Within DD-RSH-CAM, CdMg4S6Zn (space group P2/m) (at 2 GPa) is found to have a calculated smallest valence-to-conduction band gap at the same k-point of 3.319 eV.

Within HSE06, Ca2S4Si (space group P21/m) is found to have a calculated smallest valence-to-conduction band gap at the same k-point of 3.886 eV and a hole effective mass (harmonic mean over directions) of 0.759 m0.

Within B1WC, S7SeSn3Ti (space group R3m) (-1% uniaxial deformation along [0001]) is found to have a calculated smallest valence-to-conduction band gap at the same k-point of 1.383 eV.

Within PBE0, LiCd2InSe4 (space group I-42m) (-3% biaxial strain in the (001) plane) is found to have a calculated smallest valence-to-conduction band gap at the same k-point of 2.633 eV.

As measured, unstrained Ga2Se3 (α, sphalerite, F-43m) has a smallest direct gap of 2.1 eV. Within HSE06, Ga2Se3 (space group P61) (biaxially strained by +0.5% in the (10-10) plane) is found to have a calculated smallest valence-to-conduction band gap at the same k-point of 1.937 eV, a ΔE vs. the undeformed cell of 0.341 meV atom⁻¹ and a ⟨σ_∥⟩ (tension positive) of 0.328 GPa.

Within mBJ, pyrite-type PbO2 (space group Pa-3) (+4.5% uniaxial strain along [001]) (remark: doubtful: the gap is so narrow that the bands may be crossed or inverted) is found to have a calculated smallest valence-to-conduction band gap at the same k-point of 0.086 eV.

BaBiCuS3 (space group P21/m) (-0.75% uniaxial deformation along [010]) was studied in r2SCAN, where its calculated smallest valence-to-conduction band gap at the same k-point equals 1.213 eV.

Within PBEsol, BaMg2As2O8 (space group R-3) is found to have a calculated smallest valence-to-conduction band gap at the same k-point of 3.482 eV.

HfO6SnZr (space group P3m1) was studied in HSEsol, where its calculated smallest valence-to-conduction band gap at the same k-point equals 4.573 eV.

Within PBEsol+D3, BaCa3O4 (space group Pm-3m) is found to have a calculated smallest valence-to-conduction band gap at the same k-point of 2.026 eV.

ordered Mg0.25Hg0.75S (space group R3m) was studied in evGW0@r2SCAN, where its calculated smallest valence-to-conduction band gap at the same k-point equals 0.815 eV.

Within LDA, H-type La2O7Si2 is found to have a calculated smallest valence-to-conduction band gap at the same k-point of 4.843 eV.

Within LDA, ordered Mg0.25Cd0.25Zn0.5O (space group Pmm2) is found to have a calculated smallest valence-to-conduction band gap at the same k-point of 0.720 eV.

Within PBEsol, Al5GaInP7 (space group R3m) (under biaxial strain of +2% in the (0001) plane, other dimensions fixed) is found to have a calculated smallest valence-to-conduction band gap at the same k-point of 1.272 eV.

ordered Mo0.25W0.75S1.75Te0.25 (space group P3m1) was studied in revTPSS, where its calculated smallest valence-to-conduction band gap at the same k-point equals 0.902 eV.

LuNaTe2 (space group P63/mmc) was studied in CAM-B3LYP+SOC, where its calculated smallest valence-to-conduction band gap at the same k-point equals 5.281 eV, its Voigt–Reuss–Hill shear modulus equals 10.94 GPa, its Young's modulus E in the Hill approximation equals 29.50 GPa, its elastic stiffness c11 equals 70.27 GPa, its elastic stiffness c12 equals 17.76 GPa and its elastic stiffness c13 equals 14.25 GPa.

When HfO2 (phase not stated) is measured, the smallest direct gap is 5.9 eV. HfO2 (space group P42/nmc) was studied in r2SCAN0, where its calculated smallest valence-to-conduction band gap at the same k-point equals 7.572 eV.

Within DD-r2SCANH, ClHOSr (space group P63mc) is found to have a calculated smallest valence-to-conduction band gap at the same k-point of 8.431 eV.

Ca3HfO7Ti (space group I4mm) (at 12 GPa) was studied in HSE06, where its calculated smallest valence-to-conduction band gap at the same k-point equals 3.832 eV.

An isolated sheet of ordered SnSe0.5Te0.5 (under an in-plane biaxial strain of -1%) was studied in HSE06, where its calculated smallest valence-to-conduction band gap at the same k-point equals 1.182 eV, its hole effective mass (harmonic mean over directions) equals 0.158 m0, its ΔE vs. the undeformed cell equals 1.698 meV atom⁻¹ and its average in-plane stress (tensile positive) equals -0.521 N/m.

When Se2W (P63/mmc) is measured, the smallest direct gap is 1.62 eV (300 K, piezoreflectance). Se2W (space group P-6m2) was studied in DD-r2SCANH, where its calculated smallest valence-to-conduction band gap at the same k-point equals 2.162 eV.

In the lab, AgGaS2 (I-42d) shows a band gap of 2.75 eV (298 K). Within RS-DDH, chalcopyrite AgGaS2 (space group I-42d) is found to have a calculated smallest valence-to-conduction band gap at the same k-point of 2.177 eV.

Within LDA, Ba3O7Ti2 (space group Imm2) (biaxially strained by -1% in the (010) plane) is found to have a calculated smallest valence-to-conduction band gap at the same k-point of 2.019 eV.

Within r2SCAN, Ca2SnTe3 (space group P-3m1) is found to have a calculated smallest valence-to-conduction band gap at the same k-point of 1.611 eV.